* rutile VO2 (space group P42/mnm), -2.4% uniaxial strain along [001]: PBEsol V/N 9.6 A^3/atom; vs experimental value: unstrained VO2 (P42/mnm): volume = 9.77 Å³/atom (diffraction)
* Fe$_2$BiLaO$_6$ (space group R3), -0.8% isotropic strain within the (0001) plane: PET-OMat-S (machine-learned potential) V/N 12.6 A^3/atom
* MnFeCo2 (space group P2/m), +2.4% biaxial strain in the (010) plane: MEAM (force field) V/N 11.7 A^3/atom
* BaTiO3 (space group Amm2): PET-OMAD-S (machine-learned potential) V/N 12.8 A^3/atom; vs experimental value: volume = 12.85 Å³/atom (diffraction)
* Sn3N4 (space group I-43d): rev-vdW-DF2 V/N 15.4 A^3/atom
* 1T-HfS2 (space group P-3m1): LDA V/N 20.6 A^3/atom
* ordered Ga$_{0.75}$Al$_{0.25}$Sb (space group P3m1): PBEsol V/N 29.2 A^3/atom
* FeCo2Ni (space group P4/mmm), +2% uniaxial strain along [100]: LDA V/N 10.2 A^3/atom
* cinnabar CdTe (space group P3121): Stillinger-Weber (force field) V/N 32.1 A^3/atom; vs experimental value: CdTe (F-43m): volume = 34.01 Å³/atom (diffraction)
* monoclinic Li$_2$CO$_3$, -2.25% isotropic strain within the (100) plane: PBE+D4 V/N 9.7 A^3/atom; vs experimental value: unstrained Li2CO3 (C2/c): volume = 9.74 Å³/atom (diffraction)
* YGa2Al3N6 (space group Cm): MACE-MPA-0 (machine-learned potential) V/N 12.0 A^3/atom
* InSc$_3$Y$_3$N$_7$ (space group R3m): PET-OMat-S (machine-learned potential) V/N 13.1 A^3/atom